Computed values

According to DFT-PBE, RbGaSiO4 [P63] (same cell size and shape as RbAlSiO4) has an electron band mass of 0.46 m_0.
According to PET-OMat-S (machine-learned potential), MnPtCu [P3m1] (remark: not the ground state) has a volume of 14.1 Å^3/atom.
According to PBE+U, LiCoRhF6 [P42nm] has a lattice constant a of 4.721 angstrom and a unit-cell parameter c of 9.405 angstrom.
According to DFT-PBEsol, Ni4Bi3Sb [P-6m2] (-1.5% uniaxial strain along [1-100]) has a density of electronic states g(E) within roughly 0.2 eV on either side of the Fermi level of 0.616 states/eV per atom, a strain energy of 1.322 meV/atom and an applied uniaxial stress (σ > 0 for tension) of -1.503 GPa.
At the MS2 level, Cd2Zn2S3Se [Pmm2] shows a harmonic average of the effective mass of holes over crystal directions of 0.375 m_0.
At the DFT (LDA) level, YGa2AlN4 [Pm] (-0.8% (001) biaxial strain) shows a maximum first-shell Y–neighbour separation r_max of 2.271 angstrom and a strain component in the direction normal to (001) of 0.717 %.
According to optB88-vdW, cubic barium metatitanate has a volume of 13.0 Å^3/atom. Experiment gives it a volume of 12.89 Å³/atom (diffraction).
At the DFT-r2SCAN level, Sc4InBN6 [P3m1] shows an electron band mass of 0.32 m_0.
At the HSE06@PBE level, Föppl-structure dilithium peroxide (uniaxial strain ∥ [11-20]: +1%) shows a calculated band gap of 4.42 eV. In the lab, unstrained LiO (P63/mmc) shows an optical gap of 3.0 eV (powder, 295 K, UV/Vis diffuse reflectance).
At the MACE-MPA-0 (machine-learned potential) level, Pb2BiTaO6 [Fm-3m] (remark: without LO-TO splitting) shows a top zone-centre optical mode of 801 cm^-1.
According to DFT-PBEsol, InAl3P2As2 [R3m] (at 4 GPa) has a calculated smallest valence-to-conduction band gap at the same k-point of 1.928 eV.
At the DFT-r2SCAN level, NaGe5 [P-421m] shows a density of electronic states g(E) within roughly 0.4 eV on either side of the Fermi level of 0.174 states/eV per atom.
According to DFT-PBEsol, ScGeGaTe4 [I-4m2] has a ΔE_f of -0.41 eV per atom.
According to DFT-PBE, Sr2TiNbO6 [P4/mmm] (+1.5% uniaxial strain along [100], other dimensions held) has a mean nearest-neighbour (NN) spacing of 2.155 angstrom, a shortest bond length from Sr to its first coordination sphere of 2.745 angstrom and a maximum first-shell Sr–neighbour separation r_max of 2.942 angstrom.
According to DFT (LDA), InGaSSe [Pm] has an electron band mass of 0.09 m_0.
According to PET-OMat-S (machine-learned potential), CuAu-ordered InAlAs2 [P-4m2] has a Hill-averaged shear modulus G_H of 31.28 GPa, an aggregate Young's modulus Y (VRH) of 79.34 GPa, a C11 of 106.2 GPa, a C12 of 22.77 GPa, a C13 of 43.09 GPa and a C33 of 83.21 GPa.
At the LDA (VWN) level, FePdPt2 [Pmmm] ([010], [100] shear strain component = +2.25%) shows a density of electronic states g(E) within roughly 0.4 eV on either side of the Fermi level of 1.049 states/eV per atom and a max. atomic spin moment m_s of 3.184 Bohr magnetons.
According to DFT-PBE, phenacite-type trigermanium tetranitride (+1% (0001) biaxial strain) has a lattice constant a of 8.239 angstrom, a unit-cell parameter c of 3.110 angstrom, a ρ of 4.976 g/cc, a mean nearest-neighbour (NN) spacing of 1.868 angstrom, a shortest bond length from Ge to its first coordination sphere of 1.867 angstrom and a maximum first-shell Ge–neighbour separation r_max of 1.883 angstrom. As measured, unstrained Ge3N4 (rhombohedral, R-3) has a density of 5.25 g/cm³ (pycnometry). As measured, unstrained Ge3N4 (β, P63/m) has a = 8.038, c = 3.074 Å.
At the DFT-PBE level, Ni2SiO4 [Fd-3m] (spins alternating (001) planes) shows a max. atomic spin moment m_s of 1.609 Bohr magnetons and a relative energy E_rel (FM-initialized state taken as zero) of 25.41 meV per Ni atom. In experiments on Ni2SiO4 (Pnma), the ordered moment is 2.03 μB (for Ni, 2 K, neutron powder diffraction).
According to GFN1-xTB (tight binding), rutile-type ruthenia (+1% (001) biaxial strain) has a strain energy of 2.141 meV/atom and an average in-plane stress (tensile positive) of 2.836 GPa.
According to DFT-r2SCAN, simple cubic elemental bismuth [Pm-3m] has a volume of 34.3 Å^3/atom. Experimentally, Bi (R-3m) has a volume of 35.38 Å³/atom (diffraction).
According to DFT-PBE, Sr2HfSnO6 [Fm-3m] has a lowest q = 0 optical phonon frequency ν_opt (minus sign if imaginary) of -146.9 cm^-1.
At the optB88-vdW level, body-centered cubic titanium (remark: doubtful: the cell is unstable against strain in DFT) shows a C11 of 97.19 GPa, a C12 of 115.1 GPa and a C44 of 35.94 GPa.
At the HSE06@PBE level, Cd2ZnS3 [C2] shows a calculated band gap of 2.37 eV.